Computed values

Within WC, NbSnBi in Cc is found to have a calculated Eg of 0.00 eV.
Within GGA-PBEsol, AgLi3H8N4 in I-4 (on the lattice of NaLi3H8N4) is found to have a mean NN distance of 1.313 angstrom and a mean distance d_avg of the 14 nearest atoms from the Ag site of 2.606 angstrom.
Eu2Nd3Hg3 in P63/mcm was studied in PBE+U, where its a-axis length equals 9.225 angstrom and its c lattice constant equals 6.983 angstrom.
Within GGA-PBE, BaK3 in Fm-3m (remark: doubtful) is found to have an atomic volume of 70.1 Å³ per atom.
HgMnSeTe in R-3m was studied in DFT-LDA, where its atomic volume equals 21.7 Å³ per atom.
Within GGA-PBEsol, PdSi2 in I4/mcm is found to have a ρ_calc of 6.134 g/cm3, a mean NN distance of 2.449 angstrom, an a-axis length of 5.750 angstrom, a c lattice constant of 5.325 angstrom and a mean distance d_avg of the 15 nearest atoms from the Si site of 2.935 angstrom.
Within HSEsol, ordered SnS0.25Se0.75 in Pm (under uniaxial strain of +1% in the [001] direction) is found to have a calculated direct band gap of 1.198 eV. Measurements on unstrained SnS0.25Se0.75 (alloy, Pnma) find a band gap of 0.99 eV (77 K).
Within GGA-PBE, Ag4In7Sb in R3m is found to have a ρ_calc of 7.333 g/cm3, a mean NN distance of 2.907 angstrom, an a-axis length of 4.768 angstrom, a c lattice constant of 46.81 angstrom and a mean distance d_avg of the 8 nearest atoms from the Ag site of 2.922 angstrom.
hexagonal K3Bi in P63/mmc was studied in MS2, where its calculated Eg equals 0.25 eV.
Within PBE+U, CoCr2VO6 in C2 is found to have an a-axis length of 9.758 angstrom, a cell parameter along the b axis of 5.056 angstrom, a c lattice constant of 8.874 angstrom and a β angle of the conventional unit cell of 108.5 degrees.
tetragonal ZrOS in P4/nmm (-1.5% biaxial strain in the (001) plane) was studied in PET-OMat-S (machine-learned potential), where its E(ε) − E(0) equals 5.618 meV atom⁻¹ and its mean in-plane stress σ∥ (positive = tensile) equals -4.464 GPa.
Within GGA-PBE, Nb3W2Mo in P3m1 (under uniaxial strain of +1.6% in the [11-20] direction) is found to have a mean transverse normal strain of -0.563 %.